Computed values

* AgAlSeS (space group I2_12_12_1): LDA atomic volume 21.7 A^3/atom
* LiAg2NbSeS3 (space group Cm): PBE0 atomic volume 28.8 A^3/atom
* KNa2CdH5 (space group Immm): r2SCAN atomic volume 14.7 A^3/atom
* lithium hexafluorotantalate (space group Fm-3m): r2SCAN atomic volume 14.8 A^3/atom
* BaSr2MgSi2O8 (space group P-3m1): r2SCAN atomic volume 13.1 A^3/atom
* NbNiCuAl (space group F-43m): PBEsol atomic volume 13.4 A^3/atom
* MoSSe (space group Pnma): PBEsol atomic volume 16.9 A^3/atom
* HfZrTiS6 (space group Cm), [010] axis strained uniaxially by +1.2%: r2SCAN+D3(BJ) atomic volume 21.6 A^3/atom
* Ba4N2HBr (space group R-3m), +0.75% isotropic strain within the (0001) plane: PET-OMat-S (machine-learned potential) atomic volume 27.8 A^3/atom
* GaAl2NP2 (space group Imm2), at 3 GPa: PBEsol atomic volume 16.3 A^3/atom
* Sr2Au (space group Pnnm), +1.2% isotropic strain within the (010) plane: r2SCAN atomic volume 42.1 A^3/atom
* carbon dioxide (space group P4_2/mnm): LDA atomic volume 12.1 A^3/atom [expt.: CO2 (Pa-3): volume 14.82 Å³/atom (150 K, diffraction)]
* BaIrSiO6 (space group P312): r2SCAN+rVV10 atomic volume 13.7 A^3/atom
* BeAg2SnTe4 (space group I-4): MACE-MPA-0 (machine-learned potential) atomic volume 31.0 A^3/atom
* Cu2As (space group P4/nmm): PBEsol atomic volume 13.7 A^3/atom [expt.: volume 14.21 Å³/atom (diffraction)]
* YZr3N4 (space group Pm-3m): PBEsol atomic volume 12.3 A^3/atom
* Li3Rh6Si2Ge (space group Immm): r2SCAN atomic volume 12.1 A^3/atom
* InGaS2Se (space group Cmc21), -0.75% uniaxial strain along [010]: r2SCAN+D3(BJ) atomic volume 23.2 A^3/atom
* L21 ScCu2In, +1% isotropic strain within the (001) plane: HSE06 atomic volume 16.6 A^3/atom [expt.: unstrained ScCu2In (Fm-3m): volume 16.09 Å³/atom (diffraction)]
* SnCl3 (space group C2/m), at 6 GPa: r2SCAN+D3(BJ) (remark: doubtful: the cells may differ in a second way, such as a distortion that only some of them made, so their differences needn't come from the stated change) atomic volume 23.4 A^3/atom
* Pb4GeSn3 (space group Amm2): HISS+SOC atomic volume 35.8 A^3/atom
* RbGaPH (space group P3m1): PET-MAD-S 1.6 (machine-learned potential) atomic volume 21.1 A^3/atom
* CaAu2F8 (space group C2/m): BEEF-vdW atomic volume 17.4 A^3/atom
* Sn3PbSi2 (space group Imm2), +1.2% isotropic strain within the (100) plane: PBEsol atomic volume 30.8 A^3/atom